Simulation summary

(0001)-oriented 2H-elemental silicon surface, H-terminated 6.3 Å slab
functional: HSE06@PBE
calculated VBM–CBM gap: 1.85 eV
measured: bulk Si (4-layer polytype, P63/mmc): band gap 1.2 eV (optical transmission)

Ag [Fm-3m], (111) surface, 4.8 Å film
functional: DFT-LDA
calculated VBM–CBM gap: 0.00 eV
measured: bulk Ag (Fm-3m): band gap 0 eV (a metal, no gap)

SnGe4Si [P3m1], (11-20) surface, 8.2 Å film, hydrogen-capped
functional: PW91
calculated VBM–CBM gap: 0.97 eV

manganese monophosphide [Pnma]
functional: r2SCAN meta-GGA
calculated VBM–CBM gap: 0.00 eV
measured: band gap 0 eV (a metal, no gap)

wurtzite ZnO [P63mc], (10-10) surface, 11.2 Å film
functional: HSEsol
remark: doubtful: differences from other cells or methods may come from unequal k-meshes, smearings or other settings
calculated VBM–CBM gap: 2.42 eV
measured: bulk ZnO (P63mc): band gap 3.44 eV

GaP, (110) film, about 8 Å thick, with Sb for the outermost P
functional: SCAN
calculated VBM–CBM gap: 0.23 eV

(112̄0)-oriented In₂GaAlN₄ surface [P3m1], slab thickness = 5.1 Å
functional: HSE06@PBE
calculated VBM–CBM gap: 1.57 eV

Cd₈TeSe₇ [P3m1]
functional: PW91
calculated VBM–CBM gap: 0.42 eV

Sn₃SiO₈ [Cmmm]
functional: HSE06 hybrid DFT
calculated VBM–CBM gap: 3.11 eV

(010)-oriented orthorhombic calcium dichloride surface [Pnnm], slab thickness = 6.5 Å
functional: DFT (PBEsol)
calculated VBM–CBM gap: 5.30 eV
measured: bulk CaCl2 (Pnnm): band gap 10.5 eV (single crystal, XPS and quantum yield)

(100)-oriented Pd₂Au₃ surface [C2/m], slab thickness = 12.1 Å
functional: DFT (PBEsol)
calculated VBM–CBM gap: 0.00 eV

Ta2NbVO10 [Pm]
functional: HSEsol
calculated VBM–CBM gap: 2.76 eV

Cd₂AsBr [R3m], 2D form, 2L
functional: PBE+D3(BJ)
calculated VBM–CBM gap: 0.00 eV

CaCO, slab model of the (100) surface, roughly 9 Å in thickness, outermost C sites occupied by B
functional: DFT (PBE)
calculated VBM–CBM gap: 0.00 eV

(112̄0)-oriented 2H-carborundum surface [P6₃mc], H-terminated 4.6 Å slab
functional: DFT (PBEsol)
calculated VBM–CBM gap: 3.49 eV
measured: bulk SiC (2H, P63mc): band gap 3.3 eV

HfZrTiNi₃Sn₃ [Cm]
functional: PBE0
calculated VBM–CBM gap: 1.26 eV